We ran DFT (r2SCAN) on Li3SnBi2 (space group I41/amd) and found that its V/N is 23.7 Å3/atom.
We ran r2SCAN+U on B2 Ni1 O6 Si1 (space group R-3) and found that its enthalpy of formation is -2.47 eV atom⁻¹.
We ran G0W0 from r2SCAN on O6 Sn1 Ta2 (space group C2/c) and found that its calculated smallest vertical QP gap minus fundamental QP gap (G₀W₀ without e–h interaction) is 0.03 eV.
In the lab, O3 Te1 (R-3c) shows a formation enthalpy of -348 kJ/mol (298 K). We ran r2SCAN+rVV10 on O3 Te1 (space group Cmcm) and found that its enthalpy of formation is -0.88 eV atom⁻¹.
We ran DFT (PBE) on B1 O4 V2 (space group F-43m) and found that its ρ_calc is 5.05 g/cc, its energy above the lowest-energy combination of other phases is 68 meV atom⁻¹, its cohesion energy is 6.39 eV atom⁻¹ and its density of states at the Fermi level is 0.11 per eV per atom.
We ran PBEsol+DMFT at 600 K with a fixed double counting, paramagnetic on Mn1 Si1 Y1 (space group P4/nmm) and found that its paramagnetic DMFT band gap is 0.0 eV, its maximum instantaneous local moment along a single axis (DMFT) is 3.34 μ_B and its largest screened local moment along one axis from paramagnetic DMFT is 3.1 μ_B.
When K2 Ru1 S2 (space group Immm) is calculated with DFT (r2SCAN), the largest atomic magnetic moment is 1.30 μ_B, the saturation magnetization is 0.00 T and the energy advantage of parallel spin alignment over the best alternative arrangement is -116.7 meV per magnetic atom.
We ran DFT (r2SCAN) on U3CS (space group Cm) and found that its largest atomic magnetic moment is 1.80 μ_B, its saturation magnetization is 0.00 T, its Fermi-level spin polarization magnitude is 0.0 % and its energy advantage of parallel spin alignment over the best alternative arrangement is -4.5 meV per magnetic atom.
In experiments on SrCoO3 (cubic perovskite, Pm-3m), the saturation moment per atom is 0.5 μB. We ran r2SCAN+U on SrCoO3 (space group I4/mmm) and found that its total magnetic moment per atom is 0.61 Bohr magnetons per atom.
When Mn1 Na1 P1 (space group P4/nmm) is calculated with hybrid DFT (HSE06), the calculated direct gap Eg^dir is 2.12 eV.
When Na3 O3 Ru1 (space group Cmcm) is calculated with DFT (r2SCAN), the enthalpy of formation is -1.35 eV atom⁻¹.
Experimentally, K0.5Bi0.5TiO3 (alloy, P4mm) has an optical gap of 3.01 eV (ceramic, direct-gap Tauc plot, UV-visible Tauc plot). When Bi1 K1 O6 Ti2 (space group I4mm) is calculated with DFT (PBE), the calculated band-gap energy is 2.47 eV.
When inverse spinel MgGa2O4 (space group Imma) is calculated with DFT (r2SCAN), the total magnetic moment per atom is 0.00 Bohr magnetons per atom.
When ordered Hf0.4Zr0.6O2 (space group Imm2) is calculated with DFT (r2SCAN), the total magnetic moment per atom is 0.00 Bohr magnetons per atom.
As measured, Hg1 Mn1 (Pm-3m) has an ordered moment of 3.7 μB (powder, for Mn, neutron diffraction). We ran DFT (r2SCAN) on Hg1 Mn1 (space group P4/mmm) and found that its largest atomic magnetic moment is 4.25 μ_B, its saturation magnetization is 0.00 T, its Fermi-level spin polarization magnitude is 0.0 % and its energy advantage of parallel spin alignment over the best alternative arrangement is -56 meV per magnetic atom.
We ran DFT (r2SCAN) on Fe6 Ga6 Hf1 (space group C2/m) and found that its enthalpy of formation is -0.23 eV atom⁻¹.